First-principles data

Formula  Space group  Case  Functional  Remark  Result  experiment
tetragonal MgScZr intermetallic  P4/nmm  -  MACE-MPA-0 (machine-learned potential)  -  cell volume per atom 23 Å^3/atom  -
monoclinic Li4AgAu3Te4 (lithium silver gold telluride)  C2/m  -  DFT-PBEsol  -  bulk modulus K 24 GPa  -
rhombohedral lanthanum scandate  R-3  -  DFT-r2SCAN  -  cell volume per atom 14 Å^3/atom  LaScO3 (Pnma): volume 13.31 Å³/atom (diffraction)
rhombohedral Li2MgHgF6 (lithium magnesium mercury fluoride)  R3  +3% uniaxial strain along [0001]  DFT-r2SCAN  -  total energy per atom referenced to zero strain 1.924 meV atom⁻¹; uniaxial stress (tension positive) 1.829 GPa  -
Ca2STe  R-3m  -  DFT-r2SCAN  -  theoretical direct gap E_g,dir 2.659 eV  -
orthorhombic AgCoIn2Bi2 intermetallic  F222  -  DFT-HSE06  doubtful: it relaxed to a cell whose proportions differ from the given one's by over 8%  theoretical VBM–CBM gap 0.0 eV  -
trigonal SSnTe7Zr3  P3m1  -  SCAN+rVV10  -  cell volume per atom 31 Å^3/atom  -
tetragonal FePtSi2 (iron platinum silicide)  P4/mmm  -  DFT-HSE06  -  cell volume per atom 13 Å^3/atom  -
Au2GeSb  R-3m  -  r2SCAN+SOC  -  theoretical VBM–CBM gap 0.0 eV  -
monoclinic B2BaCaO6Sr  Cm  -  TASK  doubtful  orientationally averaged effective hole mass (harmonic average) 1.994 m₀  -
ZnInAlS4  I-4  +3% biaxial strain in the (100) plane, other dimensions held  r2SCAN+D3(BJ)-ATM  -  theoretical VBM–CBM gap 2.4 eV  -
monoclinic Li2CuGaF6 (lithium copper gallium fluoride)  C2/m  -  DFT-PBEsol  -  formation energy from the elements -2.4 eV per atom  -
cubic Fe2Ni intermetallic  Fd-3m  -  EAM (force field)  -  cell volume per atom 12 Å^3/atom  -
tetragonal CuAu5As2 (copper gold arsenide)  I4/mmm  -  DFT-PBEsol  -  formation energy from the elements 0.5 eV per atom  -
AcKSe2  R-3m  -  DFT-r2SCAN  -  formation energy from the elements -2.1 eV per atom  -
monoclinic AsGa3InN3  Pm  -  DFT-r2SCAN  -  mean bond length at the As site for 4-fold coordination 2.355 Å; mean bond length at the N site for 4-fold coordination 2.063 Å  -